Simulation summary

At the PBEsol level, ZrMo3 (Fm-3m, #225) shows a calculated band gap Eg of 0.00 eV.
According to PBEsol, AlB4P5 (R3m, #160) has a calculated band gap Eg of 0.00 eV.
According to HSE06, Sr3LaSe4 (Cmmm, #65) has a calculated band gap Eg of 0.00 eV.
At the optB88-vdW level, Pb2I3Br (P-3m1, #164) shows a calculated band gap Eg of 1.13 eV.
According to HSE06, Ga5SeS4 (Immm, #71) has a calculated band gap Eg of 0.00 eV.
At the HSE06 level, IrCuAl2 (Cmme, #67) (-1.6% uniaxial strain along [010]) shows a calculated band gap Eg of 0.00 eV.
At the HSE06 level, PbZrO3 (P21/m, #11) shows a calculated band gap Eg of 3.87 eV.
At the rVV10 level, GeSeTe (Immm, #71) (at 1.5 GPa) shows a calculated band gap Eg of 0.00 eV.
At the r2SCAN level, tetragonal zircon BiVO4 (I41/amd) (+2.25% uniaxial strain along [001], other dimensions held) shows a calculated band gap Eg of 2.91 eV.
At the HSE06 level, Rb2GeBr2I2 (I4/mmm) shows a calculated band gap Eg of 1.75 eV.
At the HSE06 level, ScFe2CoC (P4/mmm) shows a calculated band gap Eg of 0.00 eV.
At the evGW0@r²SCAN level, CsPbCO3F (P-6m2, #187) shows a calculated band gap Eg of 5.46 eV. Measurements on CsPbCO3F (P-6m2) find a band gap of 4.1 eV (experimental value quoted from Tran et al. 2014).
According to HSE06, PdFe5B2 (Immm, #71) (spins ferromagnetic) has a calculated band gap Eg of 0.00 eV.
According to HSE12, UWN4 (P4/mmm, #123) (+0.5% biaxial strain in the (001) plane) has a calculated band gap Eg of 0.00 eV.
At the rMS-RPBEl level, TiCoAl (P-62m, #189) shows a calculated band gap Eg of 0.00 eV.
At the SCAN+rVV10 level, Fr4K2ICl5 (P-3m1, #164) (at 2 GPa) shows a calculated band gap Eg of 3.82 eV.
According to TM, CdGeO3 (R-3c, #167) has a calculated band gap Eg of 1.36 eV.
At the rMS-RPBEl level, NiCdF6 (R-3, #148) (+2% uniaxial strain along [0001]) shows a calculated band gap Eg of 2.12 eV.
According to r²SCAN+rVV10, W2CrSe4Te2 (P3m1, #156) (at 8 GPa) has a calculated band gap Eg of 0.68 eV.
According to HSE06, RhNi2Cu2Al5 (P4mm, #99) has a calculated band gap Eg of 0.00 eV.
At the PBEsol level, Bi5As4Se (Immm) shows a calculated band gap Eg of 0.00 eV.
According to PBEsol, Zr2IrCo3Si4 (P-4m2, #115) has a calculated band gap Eg of 0.00 eV.
At the AM05 level, Fe5Ge (P4/mmm, #123) shows a calculated band gap Eg of 0.00 eV.
According to r2SCAN, N-Nb2O5 (C2/m) has a calculated band gap Eg of 2.14 eV. In experiments on Nb2O5 (amorphous), the band gap is 3.4 eV.